DFT results

| Compound | Space group | Case | Theory | Result | observed |
|---|---|---|---|---|---|
| MoIr2Si6 | P-3m1 | at 5 gigapascals | LDA (VWN) | density of states within about 0.2 eV of the Fermi energy 0.344 states/eV per atom | - |
| Ba2Zr6BCl17 | I4/m | at 1.5 gigapascals | DFT-PBEsol | unit cell dimension a 11.18 Å; lattice constant c 9.753 Å; mass density 3.909 g/cm³; nearest-neighbor distance averaged over all atoms 2.517 Å; distance from boron to the closest atom in its first coordination shell 2.275 Å; maximum distance from B to its first-shell neighbors 2.295 Å | Ba2Zr6BCl17 (I4/m) at ambient pressure: a = 11.473, c = 9.881 Å (diffraction) |